Q: What does DFT (PBEsol) give for LaVO4 (P2_1/c)?
A: The formation enthalpy is -3.07 eV atom⁻¹.

Task: estimate the B3LYP result for PtSe2 (P-3m1) (remark: it relaxed far from the starting structure).
Answer: highest zone-center phonon frequency with LO-TO splitting 231 cm-1

Experiment gives HgSe (F-43m) a highest zone-centre phonon of 133 cm⁻¹ (90 K, Raman scattering).
Task: estimate the DFT (LDA) result for zinc-blende HgSe (F-43m) (remark: without LO-TO splitting).
Answer: highest phonon wavenumber at q = 0 (without LO–TO splitting) 132 cm-1

Experiment gives YbCl2 (Pbca) a = 6.7, b = 13.18, c = 6.96 Å (diffraction, on the paper's own axes).
Task: estimate the vdW-DF2 result for YbCl2 (Pbca).
Answer: lattice parameter a 6.847 Å, b 13.407 Å and cell parameter along the c axis 7.064 Å

Q: What does r2SCANh give for SmPO4 (P2_1/c) (remark: of the electrons alone, at long wavelengths)?
A: The refraction index is 1.79 and the optical birefringence is 0.0643.

Experimentally, NiTiO3 (R-3) has a = 5.032, c = 13.792 Å (diffraction).
Task: estimate the rev-vdW-DF2 result for ilmenite NiTiO3 (R-3).
Answer: lattice parameter a 5.039 Å and cell parameter along the c axis 13.677 Å

As measured, RhPb (P6/mmm) has a formation enthalpy of -33 kJ/mol (high-temperature direct synthesis calorimetry).
Task: estimate the DFT (PBE) result for RhPb (P6/mmm).
Answer: formation enthalpy -0.07 eV atom⁻¹

Measurements on ZnSnP2 (I-42d) find a bulk modulus of 69.4 GPa (chalcopyrite, 298 K).
Task: estimate the DFT (LDA) result for chalcopyrite ZnSnP2 (I-42d).
Answer: bulk elastic modulus 78 GPa

Measurements on K2O (Fm-3m) find a = 6.436 Å (anti-fluorite, 298 K).
Q: What does B3LYP give for antifluorite K2O (Fm-3m)?
A: The lattice parameter a is 6.453 Å.

When Cu3SbSe3 (Pnma) is measured, the formation enthalpy is -164 kJ/mol (298 K, EMF).
Task: estimate the HSE06+D3 result for bytízite (Cu3SbSe3).
Answer: formation enthalpy -0.22 eV atom⁻¹

When Ag2Mo2O7 (P-1) is measured, the smallest direct gap is 2.71 eV (diffuse reflectance).
Q: What does PBE+U give for Ag2Mo2O7 (P-1) (remark: it relaxed far from the starting structure)?
A: The calculated direct gap Eg^dir is 1.59 eV.

Q: What does optB86b-vdW give for B2 LuIr?
A: The net magnetization is 0.00 Bohr magnetons per atom.

Experiment gives Bi2Te3 (R-3m) a shear modulus of 18 GPa (polycrystal, 300 K, resonant ultrasound), a Young's modulus of 47 GPa (polycrystal, 300 K, resonant ultrasound), a C11 of 68.47 GPa (single crystal, 300 K, sound velocity), a C12 of 21.8 GPa (280 K, ultrasound) and a C13 of 27.04 GPa (single crystal, 300 K).
Q: What does HSE06+D3 give for rhombohedral Bi2Te3?
A: The shear modulus (isotropic average) is 26.3 GPa, the orientation-averaged Young's modulus is 65.3 GPa, the isotropic Poisson ratio ν is 0.242, the elastic tensor component C11 is 85.2 GPa, the elastic tensor component C12 is 20.8 GPa and the elastic tensor component C13 is 29.4 GPa.

Task: estimate the G0W0 from HSE06 result for orthorhombic BaBr2 (Pnma) (on the r2SCAN+rVV10 structure).
Answer: calculated E_gap 7.00 eV

When EuCd2P2 (P-3m1) is measured, a = 4.324, c = 7.179 Å (powder X-ray diffraction).
Q: What does rev-vdW-DF2 give for EuCd2P2 (P-3m1)?
A: The lattice parameter a is 4.331 Å and the cell parameter along the c axis is 6.996 Å.

Experimentally, GeS (Pnma) has a = 10.481, b = 3.646, c = 4.299 Å (diffraction, on the paper's own axes).
Q: What does DFT (LDA) give for alpha-GeS?
A: The lattice parameter a is 10.182 Å, the b is 3.641 Å and the cell parameter along the c axis is 4.092 Å.